First-principles data

Task: estimate the HSE06 result for Au2SnF8 in P-1.
Answer: computed band gap 3.14 eV

Q: What does r2SCAN+rVV10 give for MgSc2Se4 spinel?
A: The computed band gap is 1.49 eV.
In the lab, MgSc2Se4 (Fd-3m) shows a band gap of 2.3 eV (powder, optical absorption).

Task: estimate the HSE06 result for Sr3(BO3)As in P63/mmc.
Answer: computed band gap 2.78 eV

Task: estimate the DD-r2SCANH with spin-orbit coupling result for ordered ZnSe0.25S0.75 in I-42m.
Answer: computed band gap 3.60 eV